Computed values

According to GGA-PBEsol, rhombohedral SnCuNi2 [R3m] (+2% biaxial strain in the (0001) plane, other dimensions held) has an average nearest-neighbor distance of 2.563 angstrom, a shortest Ni–neighbor distance in the first coordination shell of 2.546 angstrom and a longest center-to-vertex distance in the Ni coordination polyhedron of 2.981 angstrom.
At the GGA-PBE level, orthorhombic ordered W0.75Mo0.25Se2 [Pmm2] (+2.4% uniaxial strain along [010]) (remark: doubtful) shows an electron band mass of 0.77 m₀.
According to PET-OMAD-S+D3(BJ) (machine-learned potential), wurtzite InSb [P63mc] (+2.25% shear strain between [1-100] and [11-20]) has an E(ε) − E(0) of 0.772 meV atom⁻¹ and a shear stress component of 0.349 GPa.
At the SCAN level, Mn2FeCo [P4/mmm] (+2% uniaxial strain along [001], other dimensions held) shows a magnetic moment of 1.80 μB/atom.
At the r²SCAN level, hexagonal ordered Ta0.5Nb0.5C [P-6m2] (P-6m2 order with 100% unlike pairs) (remark: doubtful: it includes the strain energy of another functional's geometry) shows a total energy with respect to the P-6m2 configuration with 33% unlike-atom pairs of -0.392 meV atom⁻¹.
At the MACE-MPA-0 (machine-learned potential) level, HfZr2TiO8 [P2/m] shows a formation energy from the elements of -3.35 eV atom⁻¹.
According to GGA-PBE, cubic ReSTe [F-43m] (+0.75% biaxial strain in the (001) plane) has a ρ of 8.630 g/cm^3, an average nearest-neighbor distance of 2.508 angstrom, a shortest Te–neighbor distance in the first coordination shell of 2.829 angstrom, a longest center-to-vertex distance in the Te coordination polyhedron of 2.841 angstrom and a relative change in the (001) interplanar spacing of -0.629 %.
At the GGA-PBE level, cubic Ti [Fm-3m] shows a ρ of 4.599 g/cm^3, an average nearest-neighbor distance of 2.902 angstrom, a unit-cell parameter a of 4.104 angstrom and a mean Ti-site bond distance (CN = 12) of 2.902 angstrom. In experiments on Ti (fcc, Fm-3m), a = 4.116 Å (film, nanostructure, nanocrystalline, ECR plasma sputtered on NaCl, X-ray and electron diffraction). In experiments on Ti (hexagonal, P63/mmc), the density is 4.507 g/cm³ (298 K).
According to CHGNet 0.3.0 (machine-learned potential), Ag [C2/m] (+1.2% biaxial strain in the (001) plane) has a V/N of 18.1 Å^3/atom. As measured, unstrained Ag (Fm-3m) has a volume of 17.06 Å³/atom (diffraction).
At the GGA-PBEsol level, MgZnSn2O6 [R3] shows a unit-cell parameter a of 5.290 angstrom, a unit-cell edge length c of 14.09 angstrom, a ρ of 6.172 g/cm^3 and an average nearest-neighbor distance of 2.035 angstrom.
According to GGA-PBE, monoclinic Ni7PdGe7Si [Pm] (+0.8% biaxial strain in the (001) plane) has a DOS within ~0.4 eV of E_F of 0.343 states/eV per atom, an E(ε) − E(0) of 1.118 meV atom⁻¹ and an avg. in-plane stress (+ = tension) of 1.638 GPa.
According to SevenNet-0 (machine-learned potential), trigonal ordered Zn0.5Cd0.5Se0.75Te0.25 [P3m1] has a V/N of 28.2 Å^3/atom.
According to PET-MAD-S 1.6 (machine-learned potential), tetragonal ordered ScAl0.5Ga0.5P2 [P4/mmm] has a formation energy from the elements of -0.85 eV atom⁻¹.
According to BLYP, hexagonal In3Ag3Cd2 [P-6m2] has a DOS within ~0.2 eV of E_F of 0.343 states/eV per atom.
According to GGA-PBEsol, B20 FeSi (+1.6% uniaxial strain along [111]) has an E(ε) − E(0) of 3.259 meV atom⁻¹ and a stress along the uniaxial loading direction (positive for tension) of 6.145 GPa.
At the PBE+D3(BJ) level, tetragonal CuSbF2Br2 [P4mm] shows a DOS within ~0.2 eV of E_F of 0.117 states/eV per atom.
According to SevenNet-l3i5+D3(BJ) (machine-learned potential), alpha-Ga4GeO8 [C2/m] has a V/N of 11.1 Å^3/atom. Experimentally, it has a volume of 10.84 Å³/atom (diffraction).
According to optB86b-vdW, trigonal MoZrN2 [P-3m1] (+3% biaxial strain in the (11-20) plane, other dimensions held) has a DOS within ~0.2 eV of E_F of 0.339 states/eV per atom.
According to MACE-MPA-0+D3(BJ) (machine-learned potential), rhombohedral ordered In0.5GaAl0.5O3 [R3] has an elastic stiffness constant C44 of 80.44 GPa, a ν_VRH of 0.301, a longitudinal wave velocity of the polycrystalline aggregate of 7.104 km/s, a polycrystalline transverse sound velocity of 3.789 km/s and a Debye temperature Θ_D from the average sound velocity of 581.8 K.
According to SevenNet-0 (machine-learned potential), monoclinic Co5Ir [C2/m] (remark: without LO-TO splitting) has an ω_max(Γ) of 252 1/cm.
At the PET-OMAD-S+D3(BJ) (machine-learned potential) level, ZnHgSSe [R3m] (+1% biaxial strain in the (0001) plane, other dimensions held) shows an E(ε) − E(0) of 2.079 meV atom⁻¹ and an avg. in-plane stress (+ = tension) of 1.408 GPa.
According to PET-MAD-S 1.6 (machine-learned potential), gamma-CuTi [P4/nmm] (at 16 GPa) has a V/N of 12.8 Å^3/atom. Experiment gives CuTi (P4/nmm) at ambient pressure a volume of 14.22 Å³/atom (diffraction).
At the GGA-PBE level, rhombohedral ZnSiN2 [R-3m] shows a ρ of 5.727 g/cm^3, an average nearest-neighbor distance of 2.003 angstrom, a unit-cell parameter a of 2.844 angstrom, a unit-cell edge length c of 15.09 angstrom and a mean Si-site bond distance (CN = 6) of 1.928 angstrom.
According to HSE06@PBE, GeSi5N8 [Pm] (+1% uniaxial strain along [100]) has a calculated band gap of 5.43 eV.